Computed values

AgAuTe4 (P2/c) by B3LYP -> calculated energy band gap 0.71 eV; vs measured: band gap = 0 eV (metallic, no gap)
CoS2 (Pa-3) by PET-OMATPES (a learned potential that was trained on r2SCAN), at its own relaxed structure and not DFT's -> E_f -0.46 eV atom⁻¹; vs measured: formation enthalpy = -0.4844 eV/atom (cattierite, 298 K)
Na2CdSnS4 (C2, monoclinic) by r2SCANh -> calculated energy band gap 3.08 eV
zircon-type LuVO4 (I41/amd) by r2SCAN+D3 (remark: the highest of several in any direction) -> zone-center LO phonon frequency 978 cm⁻¹
Mg7Si4O14(OH)2 (C2, monoclinic) by HSEsol (remark: in the model cell's axes, which needn't be the real crystal's) -> elastic stiffness coefficient c11 272 GPa, elastic stiffness coefficient c12 70.7 GPa, elastic stiffness coefficient c13 93.7 GPa, elastic stiffness coefficient c33 296 GPa, elastic stiffness coefficient c44 94.2 GPa, elastic stiffness coefficient c66 88.7 GPa
body-centered orthorhombic BeH2 by r2SCAN0 -> V/N 7.8 Å³ per atom; vs measured: volume = 8.09 Å³/atom (diffraction)
α-BaZn2As2 (Pnma, orthorhombic) by DFT-PBEsol -> E_f -0.69 eV atom⁻¹
CdI2-type ZrSe2 by OFR2 -> V/N 25.5 Å³ per atom